Computed values

Formula & Space group & Case & Functional & Remark & Result & experimental value \\
\hline
cubic KMnF$_{3}$ & - & - & optB86b-vdW & - & lattice constant a 4.201 Å & a = 4.182 Å (cubic perovskite, X-ray diffraction) \\
hexagonal Na3Sb & P63/mmc & - & HSE06, corrected for spin-orbit coupling & - & formation energy -0.51 eV/atom & formation enthalpy = -47.2 kcal/mol (Na3Bi type, 298 K) \\
Zn$_{2}$MoO$_{4}$(TeO$_{3}$) & P2$_{1}$ & on the r2SCAN structure & HSE & - & calculated least direct gap 4.80 eV & - \\
Cs$_{2}$HgCl$_{4}$ & Pnma & - & optB88-vdW & - & bulk modulus 14 GPa & - \\
hausmannite (Mn$_{3}$O$_{4}$) & - & - & r2SCAN+U & the highest of several in any direction; with HSE06's ε∞ & LO phonon at Γ 705 cm⁻¹ & - \\
Rh$_{2}$TiSn & I4/mmm & - & AM05 & - & formation energy -0.76 eV/atom & - \\
scheelite-type BaWO$_{4}$ & - & - & vdW-DF-cx, under hydrostatic pressure & - & bulk modulus 62 GPa & bulk modulus = 52 GPa (scheelite, 300 K, powder x-ray diffraction under pressure) \\
FeGe(OH)$_{6}$ & P1 & - & HSE & - & bulk modulus 78 GPa & FeGe(OH)6 (tetragonal stottite, P42/n): bulk modulus = 78.4 GPa (single crystal, 300 K, high-pressure single-crystal X-ray diffraction) \\
Pr$_{2}$Te$_{4}$O$_{11}$ & C2/c & - & GGA-PBEsol & - & volume 15.2 Å³/atom & volume = 14.89 Å³/atom (diffraction) \\
L12 ErPt$_{3}$ & - & - & r²SCAN & - & lattice constant a 4.066 Å & a = 4.05 Å (ordered Cu3Au type) \\
TiAu2 & I4/mmm & - & HSE & - & volume 17.1 Å³/atom & volume = 16.74 Å³/atom (diffraction) \\
KAg2PS4 & I-42m & on the r2SCAN structure & G0W0 from r2SCAN, plus r2SCAN's shift by spin-orbit coupling & - & calculated least direct gap 3.21 eV & - \\